Q: What does PBEsol give for monoclinic Ti₂LaSbO₆ (space group #8) (under 8 GPa)?
A: The a-axis lattice constant is 5.643 angstrom, the unit cell dimension b is 5.354 angstrom, the lattice constant c is 7.750 angstrom, the calculated density is 6.459 g/cm3, the average nearest-neighbor distance ⟨dNN⟩ is 2.010 angstrom and the distance from antimony to the closest atom in its first coordination shell is 2.237 angstrom.

Q: What does PBE give for trigonal Bi₃Sn₂In₃Au₇ (space group #156) ((0001) plane strained biaxially by -0.5%)?
A: The a-axis lattice constant is 4.598 angstrom, the lattice constant c is 20.68 angstrom, the calculated density is 11.35 g/cm3, the average nearest-neighbor distance ⟨dNN⟩ is 2.893 angstrom, the distance from gold to the closest atom in its first coordination shell is 2.788 angstrom and the maximum first-shell Au–neighbour separation r_max is 3.419 angstrom.

Task: estimate the PBE result for C15 CaPd2 (space group Fd-3m) (at 1.5 GPa).
Answer: a-axis lattice constant 7.706 angstrom, calculated density 7.342 g/cm3 and average nearest-neighbor distance ⟨dNN⟩ 2.881 angstrom
Measurements on CaPd2 (MgCu2 type, Fd-3m) at ambient pressure find a = 7.65 Å.

Q: What does PBE give for orthorhombic Ga₄In₂V₆Sm (space group #71)?
A: The a-axis lattice constant is 5.417 angstrom, the unit cell dimension b is 8.762 angstrom and the lattice constant c is 9.519 angstrom.

Q: What does r2SCAN give for hexagonal Ru₂B₃ (space group #194)?
A: The a-axis lattice constant is 2.910 angstrom, the lattice constant c is 12.78 angstrom, the calculated density is 8.313 g/cm3, the average nearest-neighbor distance ⟨dNN⟩ is 2.051 angstrom, the distance from boron to the closest atom in its first coordination shell is 1.853 angstrom and the maximum first-shell B–neighbour separation r_max is 2.191 angstrom.
Measurements on Ru2B3 (P63/mmc) find a = 2.905, c = 12.81 Å (hexagonal) and a density of 8.32 g/cm³ (hexagonal, theoretical density).

Task: estimate the PBEsol result for Sr2CaMoO6 (space group Fm-3m).
Answer: a-axis lattice constant 8.208 angstrom, calculated density 4.891 g/cm3 and average nearest-neighbor distance ⟨dNN⟩ 2.134 angstrom

Task: estimate the PBE result for trigonal ordered Ga₀.₁₂₅Al₀.₈₇₅N (space group #156) ((0001) plane strained biaxially by -1.5%).
Answer: a-axis lattice constant 3.092 angstrom, lattice constant c 20.35 angstrom, calculated density 3.652 g/cm3, average nearest-neighbor distance ⟨dNN⟩ 1.892 angstrom, distance from aluminum to the closest atom in its first coordination shell 1.886 angstrom and maximum first-shell Al–neighbour separation r_max 1.909 angstrom

Q: What does PBE give for rhombohedral NiCoC₂O₆ (space group #148)?
A: The a-axis lattice constant is 4.661 angstrom, the lattice constant c is 14.95 angstrom, the calculated density is 4.207 g/cm3, the average nearest-neighbor distance ⟨dNN⟩ is 1.460 angstrom, the distance from nickel to the closest atom in its first coordination shell is 2.093 angstrom and the maximum first-shell Ni–neighbour separation r_max is 2.093 angstrom.

Q: What does PBE give for SnFeGe (space group Ima2) (spins alternating (001) planes)?
A: The a-axis lattice constant is 5.137 angstrom, the unit cell dimension b is 6.277 angstrom, the lattice constant c is 6.251 angstrom, the calculated density is 8.145 g/cm3 and the average nearest-neighbor distance ⟨dNN⟩ is 2.630 angstrom.

Q: What does PBE give for trigonal ordered In₀.₅Ga₀.₂₅Al₀.₂₅N (space group #156)?
A: The a-axis lattice constant is 3.367 angstrom, the lattice constant c is 11.06 angstrom, the calculated density is 5.846 g/cm3, the average nearest-neighbor distance ⟨dNN⟩ is 1.992 angstrom, the distance from aluminum to the closest atom in its first coordination shell is 1.876 angstrom and the maximum first-shell Al–neighbour separation r_max is 2.018 angstrom.

Q: What does PBEsol give for HfN (space group P63/mmc)?
A: The a-axis lattice constant is 3.119 angstrom, the lattice constant c is 5.382 angstrom, the calculated density is 14.10 g/cm3 and the average nearest-neighbor distance ⟨dNN⟩ is 2.248 angstrom.
Experimentally, HfN (cubic, Fm-3m) has a density of 13.9 g/cm³.

Task: estimate the PBEsol result for tetragonal ordered W₀.₇₅Mo₀.₂₅O₃ (space group #99).
Answer: a-axis lattice constant 5.321 angstrom, lattice constant c 7.877 angstrom, calculated density 6.251 g/cm3 and average nearest-neighbor distance ⟨dNN⟩ 1.826 angstrom

Q: What does PBEsol give for tetragonal Bi₂PbMg (space group #123)?
A: The a-axis lattice constant is 4.023 angstrom, the lattice constant c is 6.969 angstrom, the calculated density is 9.560 g/cm3, the average nearest-neighbor distance ⟨dNN⟩ is 3.266 angstrom, the distance from lead to the closest atom in its first coordination shell is 3.414 angstrom and the maximum first-shell Pb–neighbour separation r_max is 3.484 angstrom.

Q: What does PBEsol give for tetragonal ordered SrHf₀.₅Ti₀.₅O₃ (space group #123)?
A: The a-axis lattice constant is 5.644 angstrom, the lattice constant c is 4.023 angstrom, the calculated density is 6.448 g/cm3, the average nearest-neighbor distance ⟨dNN⟩ is 2.137 angstrom, the distance from oxygen to the closest atom in its first coordination shell is 1.939 angstrom and the maximum first-shell O–neighbour separation r_max is 2.052 angstrom.

Q: What does LDA give for Ta2VN3 (space group P-6) (-0.75% biaxial strain in the (0001) plane)?
A: The a-axis lattice constant is 5.019 angstrom, the lattice constant c is 2.811 angstrom, the calculated density is 12.31 g/cm3, the average nearest-neighbor distance ⟨dNN⟩ is 2.029 angstrom, the distance from vanadium to the closest atom in its first coordination shell is 2.052 angstrom and the maximum first-shell V–neighbour separation r_max is 2.052 angstrom.

Q: What does LDA give for hexagonal Rh₃MnB₂C₂ (space group #187)?
A: The a-axis lattice constant is 3.170 angstrom, the lattice constant c is 8.536 angstrom, the calculated density is 9.146 g/cm3 and the average nearest-neighbor distance ⟨dNN⟩ is 1.968 angstrom.

Task: estimate the r2SCAN result for a two-dimensional (2D) nanosheet of WNbSe₄.
Answer: a-axis lattice constant 3.408 angstrom, unit cell dimension b 5.894 angstrom, average nearest-neighbor distance ⟨dNN⟩ 2.549 angstrom and distance between the outermost atomic planes 3.382 angstrom

Q: What does r2SCAN give for ZnSnSb2 (space group I-42d)?
A: The a-axis lattice constant is 6.311 angstrom, the lattice constant c is 12.67 angstrom, the calculated density is 5.628 g/cm3, the average nearest-neighbor distance ⟨dNN⟩ is 2.692 angstrom, the distance from zinc to the closest atom in its first coordination shell is 2.645 angstrom and the maximum first-shell Zn–neighbour separation r_max is 2.645 angstrom.
When it is measured, a = 6.284, c = 12.556 Å (295 K, powder XRD) and the density is 5.752 g/cm³ (chalcopyrite, X-ray).

Task: estimate the r2SCAN result for monoclinic ordered Hf₀.₅Zr₀.₅GeO₄ (space group #3) ((100) plane strained biaxially by -0.5%).
Answer: a-axis lattice constant 5.440 angstrom, unit cell dimension b 5.420 angstrom, lattice constant c 5.594 angstrom, calculated density 6.191 g/cm3, average nearest-neighbor distance ⟨dNN⟩ 1.905 angstrom and distance from hafnium to the closest atom in its first coordination shell 2.030 angstrom

Task: estimate the PBEsol result for orthorhombic ordered Zr₀.₂₅Ti₀.₇₅Si (space group #47).
Answer: a-axis lattice constant 3.669 angstrom, unit cell dimension b 4.279 angstrom, lattice constant c 7.641 angstrom, calculated density 4.805 g/cm3 and average nearest-neighbor distance ⟨dNN⟩ 2.626 angstrom

Task: estimate the rev-vdW-DF2 result for α-tin monosulfide (space group #62).
Answer: a-axis lattice constant 11.35 angstrom, unit cell dimension b 4.026 angstrom, lattice constant c 4.309 angstrom, calculated density 5.084 g/cm3 and average nearest-neighbor distance ⟨dNN⟩ 2.647 angstrom
In experiments on it, a = 11.19, b = 3.98, c = 4.33 Å (295 K, synchrotron powder XRD, on the paper's own axes) and the density is 5.08 g/cm³ (orthorhombic).

Q: What does PBEsol give for cubic cesium lead bromide (space group #221) ((111) plane strained biaxially by +3%)?
A: The a-axis lattice constant is 5.909 angstrom, the calculated density is 4.682 g/cm3, the average nearest-neighbor distance ⟨dNN⟩ is 3.180 angstrom, the distance from bromine to the closest atom in its first coordination shell is 2.954 angstrom, the maximum first-shell Br–neighbour separation r_max is 2.954 angstrom and the out-of-plane strain ε⊥ for the (111) orientation is -3.977 %.
In experiments on unstrained CsPbBr3 (cubic perovskite, Pm-3m), a = 5.874 Å. In experiments on unstrained CsPbBr3 (orthorhombic, Pnma), the density is 4.87 g/cm³ (300 K).

Q: What does PBEsol give for rhombohedral ZrHfCSe (space group #160) ((0001) plane strained biaxially by -2.4%)?
A: The a-axis lattice constant is 3.352 angstrom, the lattice constant c is 19.03 angstrom, the calculated density is 9.704 g/cm3, the average nearest-neighbor distance ⟨dNN⟩ is 2.386 angstrom, the distance from selenium to the closest atom in its first coordination shell is 2.747 angstrom and the maximum first-shell Se–neighbour separation r_max is 2.788 angstrom.

Task: estimate the PBEsol result for orthorhombic MoW₂O₉ (space group #65).
Answer: a-axis lattice constant 7.393 angstrom, unit cell dimension b 12.77 angstrom, lattice constant c 3.796 angstrom, calculated density 5.629 g/cm3, average nearest-neighbor distance ⟨dNN⟩ 1.898 angstrom and distance from oxygen to the closest atom in its first coordination shell 1.895 angstrom

Task: estimate the PBEsol result for monoclinic VTiTa₂C₄ (space group #10) ((001) plane strained biaxially by +3%).
Answer: a-axis lattice constant 5.438 angstrom, unit cell dimension b 3.164 angstrom, lattice constant c 5.252 angstrom, calculated density 9.980 g/cm3, average nearest-neighbor distance ⟨dNN⟩ 2.181 angstrom and distance from carbon to the closest atom in its first coordination shell 2.166 angstrom

Task: estimate the r2SCAN+rVV10 result for rhombohedral GeSb₂S₄ (space group #160).
Answer: a-axis lattice constant 3.836 angstrom, lattice constant c 38.40 angstrom, calculated density 4.524 g/cm3, average nearest-neighbor distance ⟨dNN⟩ 2.640 angstrom, distance from antimony to the closest atom in its first coordination shell 2.642 angstrom and maximum first-shell Sb–neighbour separation r_max 2.897 angstrom

Task: estimate the PBEsol result for tetragonal Ga₂SrLi₂ (space group #139) ((001) plane strained biaxially by +2%).
Answer: a-axis lattice constant 4.891 angstrom, lattice constant c 9.182 angstrom, calculated density 3.643 g/cm3, average nearest-neighbor distance ⟨dNN⟩ 2.706 angstrom, maximum first-shell Ga–neighbour separation r_max 2.677 angstrom and out-of-plane strain ε⊥ for the (001) orientation -1.126 %

Q: What does PBEsol give for calcite-type aluminum orthoborate (space group #167)?
A: The a-axis lattice constant is 4.478 angstrom, the lattice constant c is 13.72 angstrom, the calculated density is 3.587 g/cm3, the average nearest-neighbor distance ⟨dNN⟩ is 1.492 angstrom, the distance from aluminum to the closest atom in its first coordination shell is 1.926 angstrom and the maximum first-shell Al–neighbour separation r_max is 1.926 angstrom.
When AlBO3 (R-3c) is measured, a = 4.464, c = 13.745 Å (diffraction).

Q: What does PBE+D3(BJ) give for α-SnO (space group P4/nmm) (+0.5% biaxial strain in the (001) plane)?
A: The a-axis lattice constant is 3.856 angstrom, the lattice constant c is 4.742 angstrom, the calculated density is 6.344 g/cm3, the average nearest-neighbor distance ⟨dNN⟩ is 2.246 angstrom, the distance from tin to the closest atom in its first coordination shell is 2.246 angstrom and the maximum first-shell Sn–neighbour separation r_max is 2.246 angstrom.
As measured, unstrained SnO (litharge type (B10), P4/nmm) has a = 3.796 Å. As measured, unstrained SnO (tP4, P4/nmm) has a density of 6.45 g/cm³.

Task: estimate the r2SCAN result for triclinic ordered ZnSi₀.₂₅Ge₀.₇₅N₂ (space group #1).
Answer: a-axis lattice constant 5.415 angstrom, unit cell dimension b 5.433 angstrom, lattice constant c 6.339 angstrom, calculated density 5.519 g/cm3, average nearest-neighbor distance ⟨dNN⟩ 1.853 angstrom and distance from silicon to the closest atom in its first coordination shell 1.745 angstrom

Task: estimate the r2SCAN result for hexagonal Al₃ScC₃ (space group #194).
Answer: a-axis lattice constant 3.346 angstrom, lattice constant c 16.72 angstrom, calculated density 3.317 g/cm3 and average nearest-neighbor distance ⟨dNN⟩ 2.060 angstrom
In experiments on Al3ScC3 (P63/mmc), a = 3.355, c = 16.776 Å.

Q: What does PBE give for tetragonal ordered Zr₀.₂₅Ti₀.₇₅O₂ (space group #115) (uniaxial strain ε = +1.5% along [001])?
A: The a-axis lattice constant is 3.842 angstrom, the lattice constant c is 10.13 angstrom, the calculated density is 4.028 g/cm3, the average nearest-neighbor distance ⟨dNN⟩ is 1.980 angstrom, the distance from zirconium to the closest atom in its first coordination shell is 2.025 angstrom and the maximum first-shell Zr–neighbour separation r_max is 2.227 angstrom.